Lattice constant a, by material and method

### chalcopyrite CuGaTe2 (I-42d)
| source | value | notes |
|---|---|---|
| experiment | 6.013 Å | chalcopyrite, 298 K |
| experiment | 6.016 Å | chalcopyrite |
| experiment | 6 Å | chalcopyrite, 300 K |
| DFT-LDA | 5.92 Å | calculated |
| r²SCAN | 6.032 Å | calculated |
| HSE | 6.063 Å | calculated |
| GGA-PBEsol | 5.988 Å | calculated |
| PBE0 | 6.059 Å | calculated |

### K3DyV2O8 (P-3m1)
| source | value | notes |
|---|---|---|
| experiment | 5.902 Å | 293 K, diffraction |
| PBE+U | 6.013 Å | calculated |

### UB2C (R-3m)
| source | value | notes |
|---|---|---|
| experiment | 6.537 Å | β, rhombohedral, powder x-ray diffraction |
| GGA-PBEsol | 6.497 Å | calculated |

### ScAg2 (I4/mmm)
| source | value | notes |
|---|---|---|
| experiment | 3.519 Å | MoSi2 type |
| DFT-LDA | 3.463 Å | calculated |
| HSE | 3.545 Å | calculated |
| PBE0 | 3.543 Å | calculated |
| AM05 | 3.501 Å | calculated |
| r²SCAN | 3.532 Å | calculated |

### antiperovskite Ca3NBi (Pm-3m)
| source | value | notes |
|---|---|---|
| experiment | 4.888 Å | powder X-ray diffraction |
| experiment | 4.888 Å | cubic Pm3m anti-perovskite, 305 K |
| GGA-PBE | 4.916 Å | calculated |
| GGA-PBEsol | 4.849 Å | calculated |
| r²SCAN | 4.895 Å | calculated |

### ErPO4 (I41/amd)
| source | value | notes |
|---|---|---|
| experiment | 6.851 Å | diffraction |
| r²SCAN | 6.835 Å | calculated |
| GGA-PBEsol | 6.83 Å | calculated |
| PBE0 | 6.852 Å | calculated |
| HSE | 6.855 Å | calculated |
| GGA-PBE | 6.918 Å | calculated |

### Heusler HfCu2Al
| source | value | notes |
|---|---|---|
| experiment | 6.172 Å | L2_1 (Heusler) |
| r²SCAN | 6.16 Å | calculated |
| GGA-PBEsol | 6.134 Å | calculated |

### antiperovskite Sc3AlC (Pm-3m)
| source | value | notes |
|---|---|---|
| experiment | 4.48 Å | powder |
| GGA-PBEsol | 4.471 Å | calculated |
| GGA-PBE | 4.512 Å | calculated |
| r²SCAN | 4.502 Å | calculated |

### CdI2-type VCl2 (P-3m1)
| source | value | notes |
|---|---|---|
| experiment | 3.601 Å | CdI2 type |
| r²SCAN | 3.576 Å | calculated |
| HSE | 3.605 Å | calculated |
| PBE0 | 3.605 Å | calculated |
| HSE06+D3 | 3.543 Å | calculated |
| HSEsol | 3.539 Å | calculated |

### AuBr (I41/amd)
| source | value | notes |
|---|---|---|
| experiment | 6.94 Å | diffraction |
| GGA-PBE | 7.471 Å | calculated |
| r²SCAN | 7.155 Å | calculated |

### YAuGe (P63mc)
| source | value | notes |
|---|---|---|
| experiment | 4.406 Å | single crystal, 295 K, single-crystal X-ray diffraction |
| PBE0 | 4.44 Å | calculated |
| GGA-PBE | 4.472 Å | calculated |
| r²SCAN | 4.422 Å | calculated |
| DFT-LDA | 4.375 Å | calculated |
| GGA-PBEsol | 4.413 Å | calculated |

### Ba2NiF6 (I4/mmm)
| source | value | notes |
|---|---|---|
| experiment | 4.054 Å | tetragonal |
| r²SCAN | 4.065 Å | calculated |

### SrZnOS (P63mc)
| source | value | notes |
|---|---|---|
| experiment | 3.904 Å | X-ray diffraction |
| experiment | 3.911 Å | powder diffraction refinement |
| r²SCAN | 3.914 Å | calculated |

### C15 Mg2Gd
| source | value | notes |
|---|---|---|
| experiment | 8.575 Å | diffraction |
| experiment | 8.55 Å | C15 |
| experiment | 8.576 Å | Cu2Mg type |
| GGA-PBEsol | 8.501 Å | calculated |

### Tm2O2S (P-3m1)
| source | value | notes |
|---|---|---|
| experiment | 3.743 Å | diffraction |
| GGA-PBEsol | 3.713 Å | calculated |

### BaCo2P2O8 (R-3)
| source | value | notes |
|---|---|---|
| experiment | 4.855 Å | 298 K, diffraction |
| r²SCAN | 4.834 Å | calculated |
| GGA-PBE | 4.82 Å | calculated |